DFT results

crystal, symmetry, theory, remark, result, experiment
Zn2FeO3, Cmc21, HSE, -, total magnetic moment per atom 0.00 Bohr magnetons per atom, -
Y2PtTl, Fm-3m, r²SCAN, -, total magnetic moment per atom 0.00 Bohr magnetons per atom, -
RhSeCl, P3m1, vdW-DF3-opt2, -, volumetric mass density 5.89 g/cm3; energy relative to competing phases -42 meV atom⁻¹, -
KNi4Be2As2, P4/mmm, linear response in PBEsol, -, electron-phonon coupling strength 0.26, -
Li2CoInO4, C2/m, r2SCAN+U, -, volume per atom 9.4 Å3/atom, -
K2CuFeCl6, P4/mnc, r2SCAN+rVV10, -, calculated lowest direct bandgap 0.33 eV, -
Fe2Co2Ge, R-3m, r²SCAN, -, volume per atom 11.6 Å3/atom, -
Th3Pt3As4, P3m1, r2SCAN+rVV10, -, ΔHf -1.13 eV atom⁻¹, -
Sr2Mn2BiAs3, Imm2, r2SCAN+rVV10, -, magnetic energy difference ΔE = E_other − EFM (lowest-energy other order) -427 meV per magnetic atom, -
PbLuCuS3, P21/m, HSE, -, calculated electronic band gap 2.30 eV, -
HgZnGeS4, P-42c, HSE, -, calculated electronic band gap 2.45 eV, -
Cs2Te3, Cmc21, r2SCAN+rVV10, -, total magnetic moment per atom 0.00 Bohr magnetons per atom, -
RbCaBiF6, P-6, r²SCAN, -, volumetric mass density 5.72 g/cm3; cohesive energy (E_coh) 4.39 eV atom⁻¹, -
KBO2, R-3c, r2SCAN+rVV10, -, volume per atom 13.8 Å3/atom, volume 14.37 Å³/atom (diffraction)
La2MgMnNi8, I-42d, r²SCAN, -, largest atom-resolved magnetic moment 4.25 Bohr magnetons; magnetic polarization J 0.43 T; magnitude of the spin polarisation P at the Fermi energy 70 %; magnetic energy difference ΔE = E_other − EFM (lowest-energy other order) 61 meV per magnetic atom, -
Rb2FeTiO4, Cmc21, r2SCAN+U, the magnetic order is undecided, largest atom-resolved magnetic moment 3.25 Bohr magnetons; magnetic polarization J 0.00 T; magnetic energy difference ΔE = E_other − EFM (lowest-energy other order) 0.0 meV per magnetic atom, -
LiMnF4, P21/c, GGA-PBE, -, total magnetic moment per atom 0.00 Bohr magnetons per atom, -
KAlICl3, Pnma, r²SCAN, -, r2SCAN high-frequency relative permittivity 2.52, -
ZrI2, R-3, r2SCAN+rVV10, -, volume per atom 34.1 Å3/atom, ZrI2 (P21/m): volume 31.61 Å³/atom (diffraction)
ThBe2C2, P-3m1, r²SCAN, -, ΔHf -0.12 eV atom⁻¹, -
Sc2Al2CO4, R3m, r2SCAN+rVV10, -, volumetric mass density 3.73 g/cm3; energy relative to competing phases 49 meV atom⁻¹; cohesive energy (E_coh) 6.74 eV atom⁻¹, -
CsCr2F6, C2, r2SCAN+U, -, total magnetic moment per atom 0.00 Bohr magnetons per atom, -
ThCr2Si2-type CeNi2As2, -, r²SCAN, the magnetic order is undecided, largest atom-resolved magnetic moment 0.85 Bohr magnetons; magnetic polarization J 0.00 T; magnitude of the spin polarisation P at the Fermi energy 0.0 %; magnetic energy difference ΔE = E_other − EFM (lowest-energy other order) -2 meV per magnetic atom, -
SrMgO2, P4/nmm, HSE, -, calculated electronic band gap 4.78 eV, -